First-principles data

Formula & Space group & Case & Theory & Remark & Result & measured \\
\hline
tetragonal PaSn$_4$(110) & I4/m & - & r²SCAN & - & surface energy 0.61 J m-2 & - \\
cubic CaYNi$_2$H$_6$ & Fm$\bar{3}$m & spin-orbit: if heavy & phonons alone in r²SCAN, at 300 K & - & phonon-limited electrical resistivity at 300 K (r2SCAN, including any spin-orbit correction) 10.76 μΩ cm; electronic mean free path ℓ at T = 300 K from r²SCAN, with any spin–orbit coupling correction included 17.3 nm & - \\
MnTiGeO₅ & P1̄ & - & r²SCAN+U & without LO-TO splitting & ω$_{max}$(Γ) 889 cm⁻¹ & - \\
orthorhombic SrYAlTe$_4$ & Pnma & temperature: 300 & Boltzmann equation in PET-MAD, on a structure that the potential relaxed and DFT didn't & - & coherence fraction κ$_C$/κ$_L$ at 300 K (MLIP, BTE) 9.33 %; 4ph share of the total scattering rate of heat-carrying phonons at 300 K (phonon BTE with an ML potential) 11.7 %; MFP below which phonons contribute 50% of κ$_{lat}$ at 300 K (ML potential, BTE) 25.0 nm; MLIP lattice thermal conductivity in the a direction at 300 K from the phonon BTE 0.95 W m⁻¹ K⁻¹; lattice thermal conductivity κ$_b$ at 300 K from BTE calculations with an ML potential 1.36 W m⁻¹ K⁻¹; κ$_L$,c(300 K) from MLIP + phonon BTE 1.72 W m⁻¹ K⁻¹ & - \\
monoclinic AlRhO$_3$ & C2/m & - & r²SCAN & - & r2SCAN electronic dielectric constant 5.17 & - \\
hexagonal MgWC$_2$ & P6$_3$/mmc & ISPIN = 1 & HSE & - & computed band gap E$_g$ 0.00 eV & - \\
orthorhombic SrB$_2$O$_4$ & Pbcn & - & r²SCAN, of the electrons alone, at long wavelengths & - & birefringence δ 0.134; optical index n 1.626 & refractive index 1.66 (powder, at 589 nm, greatest principal value, grain immersion) \\
Cu3Zn & I4/mmm & - & r²SCAN & - & net magnetic moment μ 0.00 μB per atom & - \\
rhombohedral Y$_2$SnSbTe$_3$ & R3m & - & vdW-DF-cx & - & ΔE$_f$ -0.90 eV/atom & - \\
β-GaSe & - & - & HSE06+D3 & - & computed direct band gap 1.82 eV; computed band-gap energy (incl. SOC) 1.73 eV; density ρ 5.21 g/cm^3; formation energy with respect to competing phases -84 meV atom⁻¹ & smallest direct gap 1.97 eV (powder, diffuse reflectance), band gap 2.0 eV, density 5.03 g/cm³ (hexagonal) \\
cubic Ba$_2$InNbO$_6$ & Fm$\bar{3}$m & - & r²SCAN & - & density ρ 6.70 g/cm^3; formation energy with respect to competing phases -61 meV atom⁻¹; cohesive energy 5.90 eV/atom & - \\
tetragonal Sc$_2$Nb$_4$Zn & I4/mmm & - & GGA-PBEsol & - & density ρ 6.82 g/cm^3; formation energy with respect to competing phases 87 meV atom⁻¹; DOS at E$_F$ 1.28 per eV per atom & - \\
cubic Ti$_3$In & Pm$\bar{3}$n & - & r²SCAN & - & signed spin polarisation of the current (majority +, minority −) 0.00 %; minimum plasma frequency over all directions 1.98 eV; highest Drude plasma frequency along any direction 1.98 eV; resistivity–MFP product 21.4 10⁻¹⁶ Ω m²; ρ$_{0λ}$ along the optimal transport axis 21.4 10⁻¹⁶ Ω m²; resistivity–mean free path product along the least favorable axis 21.4 10⁻¹⁶ Ω m² & - \\
hexagonal BaY$_4$Ga$_2$Te$_4$ & P6$_3$/mmc & - & r²SCAN & - & ratio of the two largest principal plasma energies (smaller/larger) 1; solar absorptance α$_s$ (flat surface) 56 %; visible light transmittance of a film 10 nm thick 54 %; LSPR quality factor −ε′/ε″ (λ = 633 nm) 0.00; reflectance R at λ = 633 nm 32 %; reflectivity difference ΔR between polarisations at λ = 633 nm 9 points & - \\
monoclinic Cs$_4$AgPO$_4$ & P2$_1$/c & carriers: holes & HSE06 with spin-orbit coupling where it matters, averaged at 300 K, over all directions & - & average hole effective mass (HSE06) 3.21 m_0 & - \\
orthorhombic Cs$_2$AgF$_4$ & Cmce & - & r²SCAN & - & computed band gap E$_g$ 0.76 eV & Cs2AgF4 (phase not stated): optical gap 2.2 eV (optical absorption) \\